Computed values

When Zr2P2O (C2/m) (-1% biaxial strain in the (100) plane) is calculated with PET-MAD-S 1.6 (machine-learned potential), the average volume per atom is 19 A^3/atom. We ran HISS on IrGa (Pnma) and found that its average volume per atom is 15 A^3/atom. As measured, IrGa (Pm-3m) has a volume of 13.55 Å³/atom (diffraction). We ran DFT-PBEsol on Na2Mg2SbP (P4mm) (1 + 1 superlattice) and found that its E_form is -0.5 eV/atom. When TaNbN (P31m) is calculated with DFT-HSE06, the DOS within ~0.2 eV of E_F is 0.279 states/eV per atom.